Computed values

rock-salt vanadium(II) oxide, (110) biaxial strain, ε = +3%
functional: MACE-MPA-0 (machine-learned potential)
mean atomic volume: 11.4 Å3/atom
experiment: unstrained VO (Fm-3m): volume = 8.57 Å³/atom (diffraction)